First-principles data

wurtzite ZnS in P63mc, +3% biaxial strain in the (0001) plane
functional: PBEsol+D3(BJ)
electron effective mass: 0.17 m_e
experiment: unstrained ZnS (P63mc): electron mass 0.28 m_e (experimental value quoted from Madelung's 1992 compilation)

cubic TeZn in No. 216, biaxially strained by -0.5% in the (110) plane
functional: rSCAN
electron effective mass: 0.11 m_e
experiment: unstrained TeZn (cubic (Td), F-43m): electron mass 0.12 m_e (single crystal)